First-principles data

triclinic NaMnO₂ (P-1, #2), -3.6% biaxial strain parallel to (001) | DFT (r2SCAN) | net magnetic moment 0.00 μB/atom
orthorhombic KLaTi₂O₆ (Amm2, #38), -2% biaxial strain parallel to (001) | DFT (PBEsol) | longest distance from O to its first shell of neighbours 1.977 Å | strain normal to the (001) plane 1.462 %
cubic LiCdPdSn (F-43m, #216) | PET-MAD-S 1.6 (machine-learned potential) | lowest optical phonon at the zone centre (negative if imaginary) 119.5 cm⁻¹
Ta2O5 (Cmmm), +2.4% uniaxial strain along [010] | HSE06@PBE | calculated band gap 4.06 eV; vs expt.: unstrained Ta2O5 (phase not stated): band gap = 4.0 eV
rhombohedral ordered Hf₀.₄Zr₀.₆O₂ (R-3m, #166), +1% biaxial strain parallel to (0001) | SevenNet-l3i5 (machine-learned potential) | volume 11.3 Å³/atom
trigonal GaAlSbBi (P3m1, #156), -1.5% biaxial strain parallel to (0001) | DFT (PBE) | energy relative to the unstrained cell 4.604 meV/atom | mean in-plane stress, positive in tension -1.550 GPa
cubic YPb₃ (Pm-3m, #221), with the lattice vectors of CaPb₃ | DFT (PBEsol) (remark: without LO-TO splitting) | highest zone-center phonon frequency 115 cm-1
tetragonal SrPdF₄ (I4/mcm, #140), with the lattice vectors of BaPdF₄ | DFT (PBE) (remark: doubtful) | hole mass (harmonic mean over directions) 5.558 m_e
monoclinic TaW₆ (C2/m, #12) | DFT (r2SCAN) | calculated band gap 0.00 eV
Sr2MgReO6 (Fm-3m), at 20 GPa | DFT (PBE) | density of states within about 0.2 eV of the Fermi level 0.402 states/eV per atom | spin polarisation near the Fermi level 11.02 %
GaS, 2D sheet | r2SCAN+rVV10 | electron affinity 3.71 eV
trigonal Ga₂InP₂As (P3m1, #156), under an applied pressure of 6 GPa | DFT (PBEsol) | lattice constant a 3.890 Å | lattice constant c 9.658 Å | density 5.133 g/cm³ | mean distance to the nearest neighbour 2.364 Å
rhombohedral PbSnI₆ (R3, #146) | r2SCAN+D3(BJ) | calculated smallest direct gap 1.044 eV
monoclinic MgPbGe₂N₄ (Cm, #8) | rev-vdW-DF2 | calculated band gap 1.18 eV
hexagonal Nb₃NiSe₆ (P6₃22, #182) | PET-OMat-S (machine-learned potential) (remark: not the ground state) | volume 19.9 Å³/atom
SnGeSb4Se8 (P1) | SevenNet-l3i5+D3(BJ) (machine-learned potential) | formation energy -0.24 eV/atom
high quartz (SiO₂), +1% biaxial strain parallel to (11-20) | r2SCAN+D4 | volume 13.8 Å³/atom; vs expt.: unstrained SiO2 (P6222): volume = 13.23 Å³/atom (diffraction)
hexagonal TlScS₂ (P6₃/mmc, #194) | DFT (PBEsol) | lowest optical phonon at the zone centre (negative if imaginary) 35.07 cm⁻¹ | mean electronic relative permittivity 9.387 | long-wavelength refractive index (mean over directions) 3.064
trigonal Li₃Ag₃SbAs (P3m1, #156) | MACE-MPA-0 (machine-learned potential) | volume 19.2 Å³/atom
rhombohedral Zn₇S₄Se₃ (R3m, #160) | optB88-vdW | volume 21.9 Å³/atom
trigonal WMo₂S₄Se₂ (P3m1, #156), under uniaxial strain of +1.5% in the [1-100] direction | GFN1-xTB (tight binding) (remark: doubtful: it relaxed to a cell whose proportions differ from the given one's by over 8%) | mean electron effective mass 0.82 m_e
Cu | MACE-MPA-0 (machine-learned potential) | shear modulus (Hill average) 45.76 GPa | Young's modulus (Hill average) 122.9 GPa | elastic constant C11 157.6 GPa | elastic constant C12 117.4 GPa | elastic constant C44 78.58 GPa | Poisson's ratio (Hill average) 0.343; vs expt.: shear modulus = 48.3 GPa (293 K, isotropic aggregate), Young's modulus = 124 GPa (bulk), C11 = 168.4 GPa (fcc), C12 = 121.4 GPa (single crystal, 300 K), C44 = 75.3 GPa (fcc, single crystal, 298 K), Poisson's ratio = 0.35 (fcc)
Cs3TiF7 (P4/mbm), -2.4% biaxial strain in the (001) plane | DFT (PBE) | volume 21.1 Å³/atom; vs expt.: unstrained Cs3TiF7 (P4/mbm): volume = 20.60 Å³/atom (diffraction)
rhombohedral CoCu (R-3m, #166) | SevenNet-0 (machine-learned potential) | bulk modulus 152 GPa
L11 NiCu | DFT (PBEsol) | lattice constant a 2.471 Å | lattice constant c 12.19 Å | density 9.446 g/cm³ | mean distance to the nearest neighbour 2.471 Å | shortest distance from Cu to its first shell of neighbours 2.471 Å | longest distance from Cu to its first shell of neighbours 2.483 Å
ceria (CeO2) (Fm-3m), -2% biaxial strain in the (111) plane | DFT (PBEsol) (remark: doubtful) | hole mass (harmonic mean over directions) 1.326 m_e
trigonal ordered Ga₀.₅Al₀.₅P (P3m1, #156) | MACE-MPA-0+D3(BJ) (machine-learned potential) | volume 20.3 Å³/atom
rhombohedral MnNbVO₆ (R3, #146) | PBE+U | formation energy -2.42 eV/atom
CoCd3O4 (Pm) | MACE-MPA-0 (machine-learned potential) | shear modulus (Hill average) 20.97 GPa | Young's modulus (Hill average) 58.75 GPa | highest zone-centre vibration of the computed cell 476.3 cm⁻¹ | Poisson's ratio (Hill average) 0.401 | longitudinal speed of sound in a polycrystal 4.561 km/s | transverse speed of sound in a polycrystal 1.855 km/s
TiN, under uniaxial strain of -0.5% in the [110] direction | DFT (PBEsol) | density 5.543 g/cm³ | mean distance to the nearest neighbour 2.099 Å | shortest distance from N to its first shell of neighbours 2.099 Å | longest distance from N to its first shell of neighbours 2.104 Å | mean transverse strain 0.126 %; vs expt.: unstrained TiN (NaCl type, Fm-3m): density = 5.398 g/cm³ (298 K, theoretical density from lattice constant)
hexagonal MgMn₆Ga₃As₃ (P-6m2, #187) | DFT (PBE) | lattice constant a 5.131 Å | lattice constant c 8.298 Å | density 6.914 g/cm³ | mean distance to the nearest neighbour 2.566 Å | shortest distance from Mn to its first shell of neighbours 2.530 Å | longest distance from Mn to its first shell of neighbours 2.643 Å
orthorhombic Zr₂O₃S (Pmm2, #25) | SevenNet-0+D3(BJ) (machine-learned potential) (remark: doubtful: it relaxed to a cell whose proportions differ from the given one's by over 8%; without LO-TO splitting) | highest zone-center phonon frequency 730 cm-1